Simulation summary

At the DFT-r2SCAN level, ReSTe (F-43m) shows an a of 10.14 angstrom, a mass density of 8.823 g/cm³, a mean nearest-neighbor separation of 2.497 angstrom and a shortest interatomic contact of 2.336 angstrom. Experiment gives it a = 10.044 Å (296 K, diffraction).
At the PET-MAD-S 1.6 (machine-learned potential) level, a neutral Ti vacancy in ZrTiN2 (R-3m) (28-atom cell, from the pure elements) shows a defect formation energy of 3.1 eV.